DFT results

Compound	Space group	System	Method	Remark	Result	expt.
wz-Al0.67Sc0.33N with a cation-site La concentration of 8.33%	-	(0001) film, +1% biaxial strain, one Al28Sc16La4N48 SQS	r2SCAN+rVV10	not checked against measurements	lattice constant a 3.363 Å; c-axis lattice constant 5.039 Å	-
Ga/Ta co-substituted Pca2₁ HfO2 (Ga on 12.5% of cation sites, Ta on 12.5% of cation sites)	-	relaxed lattice parameters and positions (zero stress), one Hf24Ga4Ta4O64 SQS, no configurational averaging	r2SCAN meta-GGA	not checked against measurements	lattice constant a 5.337 Å; b-axis lattice parameter 4.975 Å; c-axis lattice constant 5.035 Å	-
cubic rocksalt (B1) AlN with zinc and vanadium substituting 16.7% and 8.33% of the cations, respectively	-	relaxed lattice parameters and positions (zero stress), one Al36Zn8V4N48 SQS, no configurational averaging	r2SCAN meta-GGA	not checked against measurements	lattice constant a 4.105 Å	-
Hf2Cd	I4/mmm, no. 139	-	r2SCAN meta-GGA	-	a 3.067 Å; c lattice constant 13.776 Å	a = 3.27, c = 11.88 Å (MoSi2 type)
h-BN-like bulk AlN (layers kept flat) with 25 cat.% B overall and alternating B-containing and B-free basal planes	-	variable-cell relaxation to zero stress, Al36B12N48 supercell	r2SCAN meta-GGA	not checked against measurements	lattice constant a 3.259 Å; c-axis lattice constant 4.032 Å	-
wurtzite AlN with 25% Mg and 25% Sn on the cation sublattice	-	relaxed lattice parameters and positions (zero stress), one Al24Mg12Sn12N48 SQS, no configurational averaging	HSE06 hybrid DFT	not checked against measurements	lattice constant a 3.263 Å; c-axis lattice constant 5.206 Å	-
perovskite modification of CaTiO3	-	(111) film at +2% biaxial strain, space group Pc, pseudocubic axes a ≤ b ≤ c	DFT-LDA	not checked against measurements	a 3.789 Å; unit cell parameter b 3.789 Å; c lattice parameter 3.808 Å; Vf.u. 54.60 Å³; avg. ∠M–X–M (X = anion linking MX₆ octahedra) 153.4 degrees; largest departure of a unit-cell angle from 90° 1.6 degrees	-
wurtzite Al0.67Sc0.33N doped with Si (12.5% of cation sites), charge-compensated by cation vacancies (4.17% of cation sites)	-	relaxed lattice parameters and positions (zero stress), one Al24Sc16Si6N48 SQS, no configurational averaging	HSE06 hybrid DFT	not checked against measurements	lattice constant a 3.246 Å; c-axis lattice constant 4.986 Å	-
rutile TiO2 with 1 Hf for Ti in 8 formula units	-	(110) film at -2% biaxial strain, space group C2/m, the ideal rutile cell's axes a ≤ b	DFT-LDA	not checked against measurements; for one orientation of the dopants	a 4.564 Å; unit cell parameter b 4.564 Å; c lattice parameter 2.896 Å; Vf.u. 30.15 Å³; largest departure of a unit-cell angle from 90° 1.3 degrees	-
cubic rocksalt (B1) GaN with zinc and zirconium substituting 25% and 25% of the cations, respectively	-	relaxed lattice parameters and positions (zero stress), one Ga24Zn12Zr12N48 SQS, no configurational averaging	DFT-LDA	not checked against measurements	lattice constant a 4.327 Å	-
Nb3B3C	Cmcm	axes c < a < b	r2SCAN meta-GGA	-	a 3.266 Å; unit-cell parameter b 28.695 Å; c lattice constant 3.130 Å	a = 3.265, b = 28.71, c = 3.128 Å (diffraction, on the paper's own axes)
rs-Al0.83Sc0.17N with 50 cation% Ga	-	relaxed lattice parameters and positions (zero stress), one Ga24Al16Sc8N48 SQS, no configurational averaging	r2SCAN meta-GGA	-	lattice constant a 4.218 Å	-
TiO2 in its anatase form	-	(001) film, +2% epitaxial strain, I41/amd phase, ideal anatase axes, a ≤ b	DFT-LDA	not checked against measurements	a 3.817 Å; unit cell parameter b 3.817 Å; c lattice parameter 9.193 Å; Vf.u. 33.49 Å³	-
wurtzite GaN with 25% Zn and 12.5% Nb on the cation sublattice	-	relaxed lattice parameters and positions (zero stress), one Ga30Zn12Nb6N48 SQS, no configurational averaging	DFT (PBEsol)	not checked against measurements	lattice constant a 3.234 Å; c-axis lattice constant 5.222 Å	-
random hcp Ru0.917W0.083 alloy	-	-	r2SCAN meta-GGA	-	lattice constant a 2.717 Å; lattice constant c 4.285 Å; average Ru-Ru bond length 2.684 Å; mean nearest-neighbour Ru-W distance 2.694 Å; average W-W bond length 2.753 Å	-
layered hexagonal GaN doped with 33.3 cat% La, held flat	-	epitaxially strained to the (0001) plane of the wurtzite phase at +2% biaxial strain, single Ga32La16N48 SQS	DFT-LDA	not checked against measurements	lattice constant a 3.462 Å; c-axis lattice constant 5.543 Å	-